DFT results

| Crystal | Symmetry | System | Functional | Remark | Result | measured |
|---|---|---|---|---|---|---|
| titanium dioxide | C2/m | - | HSE | - | theoretical E<sub>gap</sub> 4.00 eV | TiO2 (anatase, I41/amd): band gap = 3.2 eV (bulk) |
| bismuth-I | - | -1.5% uniaxial strain along [1-100] | PET-OMat-S (machine-learned potential) | - | strain-induced change in total energy 0.944 meV/atom; axial stress under uniaxial loading (tensile positive) -0.597 GPa | - |
| L12 Mn3Ge | Pm-3m | +2% biaxial strain in the (001) plane, other dimensions held | r²SCAN | - | lowest zone-center optical phonon frequency (negative if imaginary) 169.0 cm⁻¹ | - |
| Ga<sub>5</sub>AlP<sub>4</sub>Sb<sub>2</sub> | Pmm2 | - | r²SCAN | - | length of lattice vector a 4.014 Å; unit cell dimension b 12.06 Å; c 5.679 Å; mass density 4.489 g/cm^3; avg. NN distance r<sub>NN</sub> 2.419 Å | - |
| Cd3Zn2Te5 | R3m | +1.5% uniaxial strain along [11-20] | r²SCAN | - | atomic volume 32.7 Å³/atom | - |
| LaCuSnS<sub>3</sub> | P2<sub>1</sub>/m | +1% biaxial strain in the (001) plane | GGA-PBEsol | - | length of lattice vector a 4.075 Å; unit cell dimension b 10.88 Å; c 6.535 Å; mass density 5.027 g/cm^3; avg. NN distance r<sub>NN</sub> 2.465 Å; shortest Cu–neighbor distance in the first coordination shell 2.309 Å | - |
| In2Al2N3As | Cmm2 | at 1.5 GPa | r²SCAN | - | atomic volume 15.2 Å³/atom | - |
| SrCaMgS<sub>3</sub> | C2/c | - | GW (G₀W₀@r²SCAN) | - | theoretical E<sub>gap</sub> 4.39 eV | - |
| MgCo<sub>3</sub>Al<sub>2</sub> | P4/mmm | - | LDA | - | density of states within about 0.2 eV of the Fermi energy 0.441 states/eV per atom | - |
| SnGe<sub>4</sub> | R3m | +0.8% uniaxial strain along [0001] | HSE | - | atomic volume 25.4 Å³/atom | - |
| MgPtCuTl | F-43m | - | PBEsol+SOC | - | lowest zone-center optical phonon frequency (negative if imaginary) 76.37 cm⁻¹ | - |
| RbAgSe | P6<sub>3</sub>/mmc | on the lattice of RbAgS | GW (G₀W₀@HSE06) | - | theoretical smallest valence-to-conduction band gap at the same k-point 1.330 eV | - |
| LiBaN | P4<sub>2</sub>/mmc | on the lattice of LiSrN | GGA-PBEsol | - | lowest zone-center optical phonon frequency (negative if imaginary) 51.83 cm⁻¹ | - |
| zircon-type ScVO4 | I41/amd | - | GGA-PBEsol | - | bulk modulus 161 GPa | bulk modulus = 178 GPa (zircon, 300 K, high-pressure powder XRD) |
| InAl<sub>3</sub>P<sub>2</sub>Sb<sub>2</sub> | Cm | - | GGA-PBEsol | without LO-TO splitting | highest-frequency Γ mode without LO–TO splitting 388 cm⁻¹ | - |
| Hg2Zn3S2Te3 | Imm2 | +2% uniaxial strain along [100] | r²SCAN+D3(BJ)-ATM | - | theoretical E<sub>gap</sub> 0.42 eV | - |